Calculated properties

DFT-r2SCAN predicts that rhombohedral MoO3 (No. 161) has a pressure derivative of the band gap of 93.4 meV/GPa, a calculated slope of E_g versus the natural logarithm of volume of -2.67 eV, a calculated logarithmic volume derivative of the minimum direct bandgap of -2.95 eV and a modulus of hydrostatic compression of 28.6 GPa.
r²SCAN+rVV10 predicts that monoclinic SbBO3 (No. 9) has a pressure derivative of the band gap of -0.7 meV/GPa, a calculated slope of E_g versus the natural logarithm of volume of 0.02 eV, a calculated logarithmic volume derivative of the minimum direct bandgap of -0.49 eV and a modulus of hydrostatic compression of 25.9 GPa.
r²SCAN+rVV10 predicts that trigonal Ba3Se2S (No. 164) has a pressure derivative of the band gap of -37.0 meV/GPa, a calculated slope of E_g versus the natural logarithm of volume of 1.57 eV, a calculated logarithmic volume derivative of the minimum direct bandgap of 2.04 eV and a modulus of hydrostatic compression of 42.5 GPa.
DFT-r2SCAN predicts that tetragonal MgGaRhO4 (No. 91) has a pressure derivative of the band gap of 12.0 meV/GPa, a calculated slope of E_g versus the natural logarithm of volume of -2.40 eV, a calculated logarithmic volume derivative of the minimum direct bandgap of -2.40 eV and a modulus of hydrostatic compression of 201 GPa.
DFT-r2SCAN gives beta-BaCu4S3 a pressure derivative of the band gap of -36.6 meV/GPa, a calculated slope of E_g versus the natural logarithm of volume of 2.48 eV, a calculated logarithmic volume derivative of the minimum direct bandgap of 1.28 eV and a modulus of hydrostatic compression of 67.7 GPa.
DFT-r2SCAN predicts that Y3NiAlS7 (P63) has a pressure derivative of the band gap of -25.7 meV/GPa, a calculated slope of E_g versus the natural logarithm of volume of 1.74 eV, a calculated logarithmic volume derivative of the minimum direct bandgap of 1.37 eV, a volume scaling exponent of the magnetic moment of 0.11 and a modulus of hydrostatic compression of 67.4 GPa.
r²SCAN+rVV10 predicts that triclinic C22H30N4O6 (No. 2) has a pressure derivative of the band gap of -133 meV/GPa, a calculated slope of E_g versus the natural logarithm of volume of 1.60 eV, a calculated logarithmic volume derivative of the minimum direct bandgap of 1.06 eV and a modulus of hydrostatic compression of 12.0 GPa.
r²SCAN+rVV10 gives monoclinic Cs2Sn3Sb2S10 (No. 14) a pressure derivative of the band gap of -92.5 meV/GPa, a calculated slope of E_g versus the natural logarithm of volume of 1.50 eV, a calculated logarithmic volume derivative of the minimum direct bandgap of 1.38 eV and a modulus of hydrostatic compression of 16.2 GPa.
DFT-r2SCAN predicts that monoclinic BaPt2P3 (No. 14) has a pressure derivative of the band gap of 3.3 meV/GPa, a calculated slope of E_g versus the natural logarithm of volume of -0.29 eV, a calculated logarithmic volume derivative of the minimum direct bandgap of 0.19 eV and a modulus of hydrostatic compression of 89.1 GPa.
DFT-r2SCAN gives orthorhombic Dy2ZrS5 (No. 62) (remark: 4f levels left out) a pressure derivative of the band gap of -16.0 meV/GPa, a calculated slope of E_g versus the natural logarithm of volume of 1.46 eV, a calculated logarithmic volume derivative of the minimum direct bandgap of 1.46 eV and a modulus of hydrostatic compression of 91.3 GPa.
DFT-r2SCAN gives rhombohedral KZn2(BO3)Cl2 (No. 155) a pressure derivative of the band gap of 51.5 meV/GPa, a calculated slope of E_g versus the natural logarithm of volume of -1.39 eV, a calculated logarithmic volume derivative of the minimum direct bandgap of -0.98 eV and a modulus of hydrostatic compression of 27.0 GPa.
DFT-r2SCAN gives monoclinic PdZr2S4 (No. 8) a pressure derivative of the band gap of -27.9 meV/GPa, a calculated slope of E_g versus the natural logarithm of volume of 1.75 eV, a calculated logarithmic volume derivative of the minimum direct bandgap of 1.77 eV and a modulus of hydrostatic compression of 62.6 GPa.
r²SCAN+U gives monoclinic PbFeGe3O7(OH)2·H2O (No. 11) a pressure derivative of the band gap of 12.7 meV/GPa, a calculated slope of E_g versus the natural logarithm of volume of -1.30 eV, a calculated logarithmic volume derivative of the minimum direct bandgap of -1.33 eV, a volume scaling exponent of the magnetic moment of 0.01 and a modulus of hydrostatic compression of 102 GPa.
DFT-r2SCAN predicts that SrLaON (R3m) has a pressure derivative of the band gap of -30.8 meV/GPa, a calculated slope of E_g versus the natural logarithm of volume of 3.18 eV, a calculated logarithmic volume derivative of the minimum direct bandgap of 3.27 eV and a modulus of hydrostatic compression of 104 GPa.
r²SCAN+rVV10 gives triclinic C10H24AlN3 (No. 2) a pressure derivative of the band gap of 207 meV/GPa, a calculated slope of E_g versus the natural logarithm of volume of -2.35 eV, a calculated logarithmic volume derivative of the minimum direct bandgap of -2.35 eV and a modulus of hydrostatic compression of 11.4 GPa.
r²SCAN+U gives CoMn2O4 (I41/amd) a pressure derivative of the band gap of -16.0 meV/GPa, a calculated slope of E_g versus the natural logarithm of volume of 2.43 eV, a calculated logarithmic volume derivative of the minimum direct bandgap of 2.41 eV, a volume scaling exponent of the magnetic moment of 0.19 and a modulus of hydrostatic compression of 152 GPa.
r²SCAN+rVV10 gives Ag2Pb3Br8 (C2/m) a pressure derivative of the band gap of -2.9 meV/GPa, a calculated slope of E_g versus the natural logarithm of volume of 0.07 eV, a calculated logarithmic volume derivative of the minimum direct bandgap of 0.41 eV and a modulus of hydrostatic compression of 23.9 GPa.
r²SCAN+rVV10 gives NaAgMnTe2 (P3m1) a pressure derivative of the band gap of -49.3 meV/GPa, a calculated slope of E_g versus the natural logarithm of volume of 1.55 eV, a volume scaling exponent of the magnetic moment of 0.07 and a modulus of hydrostatic compression of 31.5 GPa.
DFT-r2SCAN gives monoclinic BiCuO3 (No. 14) a pressure derivative of the band gap of -11.8 meV/GPa, a calculated slope of E_g versus the natural logarithm of volume of 0.54 eV, a calculated logarithmic volume derivative of the minimum direct bandgap of 0.98 eV and a modulus of hydrostatic compression of 45.9 GPa.
DFT-r2SCAN gives orthorhombic Bi3RuO7 (No. 20) a pressure derivative of the band gap of -35.6 meV/GPa, a calculated slope of E_g versus the natural logarithm of volume of 4.45 eV, a calculated logarithmic volume derivative of the minimum direct bandgap of 3.38 eV, a volume scaling exponent of the magnetic moment of 0.65 and a modulus of hydrostatic compression of 125 GPa.
r²SCAN+U predicts that monoclinic RbFeP2O7 (No. 14) has a pressure derivative of the band gap of 36.9 meV/GPa, a calculated slope of E_g versus the natural logarithm of volume of -2.21 eV, a calculated logarithmic volume derivative of the minimum direct bandgap of -2.09 eV, a volume scaling exponent of the magnetic moment of 0.00 and a modulus of hydrostatic compression of 59.8 GPa.
DFT-r2SCAN predicts that orthorhombic CaGeF4 (No. 38) has a pressure derivative of the band gap of -34.3 meV/GPa, a calculated slope of E_g versus the natural logarithm of volume of 2.25 eV, a calculated logarithmic volume derivative of the minimum direct bandgap of -0.60 eV and a modulus of hydrostatic compression of 65.6 GPa.
DFT-r2SCAN predicts that tetragonal Ge3O4 (No. 135) has a pressure derivative of the band gap of 27.0 meV/GPa, a calculated slope of E_g versus the natural logarithm of volume of -2.32 eV, a calculated logarithmic volume derivative of the minimum direct bandgap of -2.85 eV and a modulus of hydrostatic compression of 86.0 GPa.
r²SCAN+U predicts that trigonal ScInMo2O8 (No. 164) has a pressure derivative of the band gap of -278 meV/GPa, a calculated slope of E_g versus the natural logarithm of volume of 9.30 eV, a calculated logarithmic volume derivative of the minimum direct bandgap of 9.27 eV and a modulus of hydrostatic compression of 33.4 GPa.
DFT-r2SCAN predicts that alpha-Zn2V2O7 (C2/c) has a pressure derivative of the band gap of -53.1 meV/GPa, a calculated slope of E_g versus the natural logarithm of volume of 2.74 eV, a calculated logarithmic volume derivative of the minimum direct bandgap of 1.54 eV and a modulus of hydrostatic compression of 51.5 GPa. In experiments on it, the bulk modulus is 58 GPa (powder, synchrotron XRD under pressure).
DFT-r2SCAN gives alpha-ZnMoO4 a pressure derivative of the band gap of -8.5 meV/GPa, a calculated slope of E_g versus the natural logarithm of volume of 0.59 eV, a calculated logarithmic volume derivative of the minimum direct bandgap of 0.45 eV and a modulus of hydrostatic compression of 69.8 GPa.
DFT-r2SCAN gives monoclinic Cu2CdSiSeS3 (No. 8) a pressure derivative of the band gap of 56.8 meV/GPa, a calculated slope of E_g versus the natural logarithm of volume of -4.40 eV, a calculated logarithmic volume derivative of the minimum direct bandgap of -4.40 eV and a modulus of hydrostatic compression of 77.4 GPa.
r²SCAN+U predicts that orthorhombic CsAgFeF6 (No. 62) has a pressure derivative of the band gap of 34.9 meV/GPa, a calculated slope of E_g versus the natural logarithm of volume of -1.39 eV, a calculated logarithmic volume derivative of the minimum direct bandgap of -1.30 eV, a volume scaling exponent of the magnetic moment of -0.09 and a modulus of hydrostatic compression of 39.7 GPa.
r²SCAN+U+rVV10 predicts that Co(AsF6)2 (P-1) has a pressure derivative of the band gap of -13.5 meV/GPa, a calculated slope of E_g versus the natural logarithm of volume of 0.37 eV, a calculated logarithmic volume derivative of the minimum direct bandgap of 0.36 eV, a volume scaling exponent of the magnetic moment of -0.01 and a modulus of hydrostatic compression of 27.3 GPa.
DFT-r2SCAN predicts that orthorhombic Ag2AuSbS4 (No. 31) has a pressure derivative of the band gap of 10.4 meV/GPa, a calculated slope of E_g versus the natural logarithm of volume of -0.38 eV, a calculated logarithmic volume derivative of the minimum direct bandgap of -1.66 eV and a modulus of hydrostatic compression of 36.8 GPa.
DFT-r2SCAN predicts that orthorhombic Cu2SiSe3 (No. 36) has a pressure derivative of the band gap of 64.4 meV/GPa, a calculated slope of E_g versus the natural logarithm of volume of -4.62 eV, a calculated logarithmic volume derivative of the minimum direct bandgap of -4.67 eV and a modulus of hydrostatic compression of 71.7 GPa.
r²SCAN+rVV10 predicts that monoclinic C3H7N3O5 (No. 15) has a pressure derivative of the band gap of -46.4 meV/GPa, a calculated slope of E_g versus the natural logarithm of volume of 0.90 eV, a calculated logarithmic volume derivative of the minimum direct bandgap of 0.83 eV and a modulus of hydrostatic compression of 19.4 GPa.